* antifluorite lithium sulfide (space group Fm-3m): GGA-PBE (remark: without LO-TO splitting) top optical phonon 374 cm-1; vs observed: highest zone-centre phonon = 373 cm⁻¹ (powder, Raman spectroscopy)
* WMoS4 (space group Pm): HSE06@PBE computed band gap 1.3 eV; vs observed: WMoS4 (alloy, P63/mmc): band gap = 1.4 eV (photoluminescence at ambient conditions)
* Co2PdNiP2 (space group P-62m): r²SCAN (remark: doubtful: it includes the strain energy of another functional's geometry) energy of formation -0.3 eV/atom
* RbLiF2 (space group C2/c), -1% uniaxial strain along [100]: GGA-PBEsol longest distance from Li to its first shell of neighbours 1.881 Å, mean transverse strain 0.280 %
* calcium hydride bromide, atomically thin sheet: PBE+SOC ionization energy 6.8 eV
* γ′-Fe2Ni2N, (001) biaxial strain, ε = -2.4%: GGA-PBEsol density of states within about 0.2 eV of the Fermi level 0.900 states/eV per atom, spin polarisation near the Fermi level -63.95 %, largest spin moment on one atom 3.025 μB
* InLiO (space group C2/m), at 4 GPa: r²SCAN lattice constant a 6.196 Å, lattice constant b 7.057 Å, lattice constant c 8.426 Å, density 4.969 g/cm³, mean distance to the nearest neighbour 1.970 Å, shortest distance from In to its first shell of neighbours 2.048 Å
* zinc sulfate (space group F-43m): GLLB-SC (remark: doubtful) hole mass (harmonic mean over directions) 6.119 m_e
* calcium nitride hydride (space group P-3m1), strained +3% in shear between [11-20] and [1-100]: HSE06@PBE computed smallest direct gap 2.765 eV
* TiO2(B) (space group C2/m), -1.5% biaxial strain in the (001) plane: rigid-ion Morse (force field) (remark: doubtful: it relaxed to a cell whose proportions differ from the given one's by over 8%) volume 12 Å³/atom; vs observed: unstrained TiO2 (P42/mnm): volume = 10.41 Å³/atom (diffraction)
* TaMoC2 (space group R-3m), (10-10) biaxial strain, ε = +3.6%: GGA-PBEsol volume 11 Å³/atom
* SnHg3S3Te (space group Pmm2): GGA-PBE (remark: doubtful: it includes the strain energy of another functional's geometry) energy of formation -0.1 eV/atom
* YAg2 (space group I4/mmm): AM05 density of states within about 0.2 eV of the Fermi level 0.428 states/eV per atom, mean Fermi velocity 5.577 10⁵ m/s
* alpha-gallium oxide (space group R-3c), (0001) biaxial strain, ε = -2.4%: GGA-PBEsol energy relative to the unstrained cell 16.80 meV/atom, mean in-plane stress, positive in tension -11.83 GPa
* GaGe2SbS5, sheet: HSE06 (remark: doubtful) ionization energy 5.2 eV
* HfSiC2 (space group P63mc), +3% strain along the [11-20] axis, no transverse cell relaxation: CHGNet 0.3.0 (machine-learned potential) energy relative to the unstrained cell 8.766 meV/atom, uniaxial stress, positive in tension 7.012 GPa